Simulation summary

crystal	symmetry	method	remark	computed E_gap [eV]	measured
brookite TiO2	#61	HSE12	-	4.38	band gap = 3.2 eV (brookite)
Ga2PAs	P3m1	PBEsol	-	0.82	Ga2PAs (alloy, F-43m): band gap = 2.0 eV (300 K)
CaYCuGa	F-43m	HSEsol	-	0.00	-
RbCs2Bi	Fm-3m	PBEsol	doubtful: the gap is so narrow that the bands may be crossed or inverted	0.03	-